We ran PBE+D3(BJ) on AlB3N3Sb [#25] and found that its theoretical density is 2.564 g/cm^3, its average distance from each atom to its closest neighbor is 1.551 angstrom, its cell length a is 2.627 angstrom, its b-axis lattice constant is 6.713 angstrom, its c-axis length is 8.195 angstrom and its mean distance between the Sb site and its first-shell neighbors is 2.337 angstrom.
When Mg2PbSeTe2 [#44] ([010] axis strained uniaxially by +1%) is calculated with SevenNet-l3i5 (machine-learned potential), the strain energy per atom is 0.260 meV/atom and the uniaxial stress (+ tensile, − compressive) is 0.226 GPa.
When TiSrO3 (Pm-3m) is measured, the volume is 11.91 Å³/atom (diffraction). When TiSrO3 [#74] is calculated with DFT-PBEsol, the volume per atom is 11.8 Å^3/atom.
We ran MACE-MPA-0 (machine-learned potential) on MoPbBa2O6 [#123] and found that its volume per atom is 16.0 Å^3/atom.
When Mo3Ag [Pm-3n] is calculated with PET-OMAD-S (machine-learned potential), the volume per atom is 15.4 Å^3/atom.
We ran DFT-HSE06 on TiCaAsI [#25] and found that its magnetic moment per atom is 0.50 μB per atom.
We ran PET-OMAD-S (machine-learned potential) on AgCaAs [#189] and found that its lowest optical phonon frequency at Γ (imaginary shown as negative) is 75.34 cm⁻¹.
When PbSi5C6 [#157] is calculated with RPBE, the directionally averaged hole effective mass (harmonic mean) is 0.611 m0.
We ran DFT-r2SCAN on Mn6O [#162] ([0001] axis strained uniaxially by +0.5%) and found that its electronic density of states near the Fermi level (within about 0.2 eV) is 1.035 states/eV per atom, its strain energy per atom is 0.259 meV/atom and its uniaxial stress (+ tensile, − compressive) is 1.623 GPa.
We ran DFT (LDA) on PbSiSb2 [#160] and found that its electronic density of states near the Fermi level (within about 0.2 eV) is 0.319 states/eV per atom and its average vF is 5.349 10⁵ m/s.
When NiCo4Hf5 [#123] is calculated with DFT-PBEsol, the volume per atom is 15.0 Å^3/atom.
We ran TPSS on ZrGeO4 [#65] and found that its enthalpy of formation is -2.49 eV atom⁻¹.
As measured, ScN (Fm-3m) has a bulk modulus of 221 GPa (powder, synchrotron XRD in a diamond anvil cell to 53.9 GPa). When B1 ScN is calculated with DFT-PBE, the bulk elastic modulus is 199 GPa.
We ran PBE+U on VTlAg2O4 [#31] and found that its cell length a is 8.002 angstrom, its b-axis lattice constant is 5.738 angstrom and its c-axis length is 5.777 angstrom.
We ran DFT-PBE on Bi2HfSrSb4 [#123] and found that its DOS(EF) is 0.732 states/eV per atom.
We ran GW (G0W0@PBE) on BiSbSeTe2 [#160] (pressure: 6 GPa) (remark: doubtful: the gap is so narrow that the bands may be crossed or inverted) and found that its theoretical min. direct gap is 0.103 eV.
When Cu2InAlSe4 [P-3m1] (+0.75% uniaxial strain along [11-20]) is calculated with PET-MAD-S 1.6 (machine-learned potential), the strain energy per atom is 0.246 meV/atom and the uniaxial stress (+ tensile, − compressive) is 0.436 GPa.
We ran rSCAN on ZrAl2CaO6 [#155] and found that its directionally averaged hole effective mass (harmonic mean) is 1.002 m0.
When PtHfGe2 [#31] is calculated with DFT-PBE, the volume per atom is 18.2 Å^3/atom.
We ran rSCAN on LaScTa2O8 [P2] and found that its effective mass of electrons is 2.36 m0.
We ran DFT-PBE on AlRu2Ta [#123] ([100] axis strained uniaxially by -0.75%) and found that its electronic density of states near the Fermi level (within about 0.2 eV) is 0.242 states/eV per atom, its average vF is 4.635 10⁵ m/s, its strain energy per atom is 0.961 meV/atom and its uniaxial stress (+ tensile, − compressive) is -2.533 GPa.
When Zr4C3N [#166] (biaxially strained by +1.6% in the (10-10) plane) is calculated with MACE-MPA-0 (machine-learned potential), the volume per atom is 13.2 Å^3/atom.
We ran DFT-PBEsol on InY2AlN4 [P3m1] (P3m1 order with 10% unlike pairs) and found that its enthalpy of formation is -1.06 eV atom⁻¹.
When a nanosheet of WSSe (in-plane strain: +3%, biaxial) is calculated with DFT-PBE (remark: doubtful: it includes the strain energy of another functional's geometry), the strain energy per atom is 1.144 meV/atom.